First-principles data

With PET-OMat-S (machine-learned potential), we obtain for Ba₃Mg₄La (#123) a bulk elastic modulus of 17 GPa.
Calculations on RuNiSi (#129) with TPSS yield a magnetic moment of 0.31 μB/atom.
Calculations on n-butane (C₄H₁₀) (biaxially strained by -2.4% in the (001) plane) with SCC-DFTB+LJ (tight binding) yield an electron band mass of 1.17 m_e.
With r²SCAN, we obtain for Si₄CSn₃ (#8) (at a pressure of 1 GPa) a calculated VBM–CBM gap of 0.00 eV.
With r²SCAN, we obtain for RbK₄CuBi₂ (#166) an electron band mass of 0.17 m_e.
With LAK, we obtain for SbB₃P₃As (#8) (in the unit cell of AlB₃P₃As) a density of states within about 0.2 eV of the Fermi energy of 0.142 states/eV per atom.
Calculations on Ta₄Ru₃ (#191) with MACE-MPA-0 (machine-learned potential) yield an atomic volume of 16.4 Å³/atom.
With SevenNet-0 (machine-learned potential), we obtain for MgMn₂SeTe₂ (#71) (remark: not the ground state) a bulk elastic modulus of 44 GPa.
Calculations on POCl₃ (#31) (at a pressure of 1.5 GPa) with rev-vdW-DF2 yield a median of the optical transition energies of 9.492 eV.
Calculations on SbAlCl₆ (#12) (biaxially strained by +1% in the (010) plane) with r²SCAN50 yield a calculated direct band gap of 7.142 eV.
Calculations on ScAgIn₂ (#221) with r²SCAN yield a density of states within about 0.4 eV of the Fermi energy of 0.501 states/eV per atom and an E − E(Fm-3m ordering) of -17.00 meV per atom.
With PBEsol, we obtain for BaPbHgO2Br2 (Cm) a bulk elastic modulus of 35 GPa.
Calculations on RbCrF₃ (#12) with ωB97X yield a magnetic moment of 0.80 μB/atom.
With revPBE0, we obtain for wurtzite-kesterite CZSiS (under uniaxial strain of -1.5% in the [100] direction, other dimensions fixed) a calculated VBM–CBM gap of 3.96 eV. As measured, unstrained Cu2ZnSiS4 (wurtz-stannite, Pmn21) has a band gap of 2.97 eV (300 K, indirect).
With LAK, we obtain for Ba2Sc2Sn2O (I4/mmm) (on the lattice of Ba2Y2Sn2O) a reflectivity R(λ = 589 nm) of 37.02 %, a 589 nm refractive index of 3.107, an absorption index k at 589 nm of 1.693, a 193 nm refractive index of 0.951 and an absorption index k at 193 nm of 1.660.
Calculations on silver gallium ditelluride (AgGaTe₂) (#122) with MACE-MPA-0+D3(BJ) (machine-learned potential) yield an atomic volume of 30.2 Å³/atom. As measured, it has a volume of 29.51 Å³/atom (diffraction).
Calculations on BaCaScTiO₆ (#216) (in the unit cell of BaSrScTiO₆) with PBEsol yield a density of states within about 0.2 eV of the Fermi energy of 0.594 states/eV per atom.
Calculations on orthorhombic MnCoSi (uniaxial strain ε = -1% along [010]) with r²SCAN yield a density of states within about 0.4 eV of the Fermi energy of 0.322 states/eV per atom, an electron spin polarization in an energy window around E_F of -15.12 %, a largest local magnetic moment (spin contribution) of 3.408 μ_B, an E_strained − E_unstrained of 0.908 meV per atom and a σ (uniaxial, tension positive) of -2.190 GPa. Measurements on unstrained MnCoSi (TiNiSi type, Pnma) find an ordered moment of 3 μB (for Mn, approximate).
Calculations on Al2CoSn (P63/mmc) (on the lattice of Mg2CoSn) with MS-PBEl yield a density of states within about 0.2 eV of the Fermi energy of 0.544 states/eV per atom, an electron spin polarization in an energy window around E_F of 9.78 % and a largest local magnetic moment (spin contribution) of 0.932 μ_B.
Calculations on La₂Ni₄CoSi₃ (#115) ([100]–[001] shear strain: +1.8%) with PBEsol yield a density of states within about 0.2 eV of the Fermi energy of 0.908 states/eV per atom, an electron spin polarization in an energy window around E_F of -22.52 %, a largest local magnetic moment (spin contribution) of 1.569 μ_B, an E_strained − E_unstrained of 1.083 meV per atom and a shear stress of 1.232 GPa.
With PBEsol, we obtain for Cs₂WI₆ (#225) an E_form of -0.92 eV/atom.
With r²SCAN, we obtain for NbSbO₅ (#129) a calculated direct band gap of 2.846 eV.
Calculations on V₆Cr₅Zn (#71) with r²SCAN yield an atomic volume of 12.4 Å³/atom.
With r²SCAN, we obtain for CuAgHgSnTe4 (I-4) an atomic volume of 32.0 Å³/atom.